Calculated properties

| Crystal | Space group | Theory | Cell volume per atom [Å^3/atom] | measured |
|---|---|---|---|---|
| Pr2NiScO6 | P2_1/c | r2SCAN | 12.3 | - |
| MgNiTc2O6 | R-3 | r2SCAN+U | 10.6 | - |
| NH4PCl4 | P2_1 | r2SCAN+D4 | 18.1 | - |
| CaFe2SnO6 | C2/c | r2SCAN | 12.7 | - |
| Ca4Cu3Be5 | P-6m2 | r2SCAN | 16.4 | - |
| Ba2ZrMoO6 | P4_2/mmc | r2SCAN+U | 14.2 | - |
| Cs3TlPb4 | Pmmn | r2SCAN | 50.1 | - |
| CrTa2O6 | P42/mnm | r2SCAN | 11.2 | volume 11.64 Å³/atom (diffraction) |
| GdZnSbO | P4/nmm | r2SCAN | 19.9 | - |
| Cs2HfBr6 | P63mc | r2SCAN+rVV10 | 34.5 | - |
| YMoF6 | Fm-3m | r2SCAN+U | 18.9 | - |
| Dy3Au4Si4 | Immm | r2SCAN | 19.5 | - |